Calculated properties

ZnIn2SnO6 in R3 by hybrid DFT (HSE06) (remark: or more) => min[E$_{CB2}$(k) − E$_{CB1}$(k)] for k near the CBM (HSE06) 3 eV
HfZrAg$_{2}$Ga$_{2}$ in No. 187, (10-12)-oriented surface by DFT (r2SCAN) (remark: on the Ag side of (10−12), N next to Hf, H to Ag and Hf) => ΔE‡_diss(NH$_{3}$*, r²SCAN) 0.85 eV, DFT-r2SCAN transition-state energy for bond cleavage in NH$_{3}$ -0.538 eV, r²SCAN co-adsorption energy of adjacent NH$_{3}$ fragments -1.77 eV
Rh$_{3}$Sn$_{7}$ in No. 229 by DFT (r2SCAN) => formation enthalpy -0.34 eV per atom
CaMn4Al8 in I4/mmm by DFT (r2SCAN) => equilibrium crystal shape (ECS) elongation 1.04, flatness of the equilibrium crystal shape 1, proportion of the equilibrium particle surface occupied by the dominant facet type 26 %, weighted surface energy of the Wulff shape 1.45 J/m2, formation energy of a 5-nanometer particle -0.113 eV per atom, equilibrium crystal shape (ECS) sphericity Ψ 0.97
Na$_{3}$GdI$_{3}$Br$_{3}$ in No. 146 by hybrid DFT (HSE06) => calculated band-gap energy 4.22 eV
Zn$_{5}$SeS$_{4}$ in No. 160 by G0W0 with spin-orbit coupling => calculated band-gap energy 3.01 eV
Ba$_{3}$FeNb$_{2}$O$_{9}$ in No. 164 by DFT (r2SCAN) => density 6.45 g/cm³, energy relative to the most stable decomposition products -3 meV/atom, E$_{coh}$ per atom 6.26 eV per atom
ZrMoCr in No. 74 by DFT (r2SCAN) => formation enthalpy 0.01 eV per atom
V4O7 in P-1, element: V by PBEsol+U+V => average linear-response Hubbard U 6.50 eV, mean extended Hubbard parameter V for metal–ligand pairs (linear response) 1.26 eV, PBEsol+U+V d-orbital weight at the VBM 39 %
NaYP2O7 in P2_1/m by DFT (r2SCAN) => magnetization M 0.00 μ_B/atom
CaNiAl$_{4}$ in No. 63, (112)-oriented surface, no spin by DFT (r2SCAN) => work function φ 3.98 eV
Na$_{2}$HgSiTe$_{4}$ in No. 121, point defect Sb$_{\mathrm{Te}}$ by the study of a defect (r2SCAN+rVV10, along one configuration coordinate) => Huang-Rhys factor of the defect 18.1, RT width of the acceptor PL band 0.30 eV
Sc$_{5}$Si$_{3}$ in No. 193 by r2SCAN+rVV10 => formation enthalpy -0.82 eV per atom [measured: formation enthalpy = -719.1 kJ/mol, or -0.9316 eV/atom (solute-solvent drop calorimetry at 1473 K)]
Sc$_{5}$WRu$_{6}$ in No. 65, point defect F$_{\mathrm{i}}$ by DFT (r2SCAN) => binding energy E$_{b}$ of one inserted F atom 2.31 eV, ΔV$_{rel}$(F_i) 10.7 Å^3, total magnetic moment of the cell with one extra F atom relative to the pristine cell 0.00 Bohr magnetons
MnAgBr4 in P2_1/c by r2SCAN+rVV10 => largest site-resolved magnetic moment 3.95 Bohr magnetons, magnetization 0.30 T, min(E$_{non}$-FM) − E$_{FM}$ 16 meV per magnetic atom
ScMoN$_{2}$ in No. 12, (31-1)-oriented surface by DFT (r2SCAN) => work function φ 2.56 eV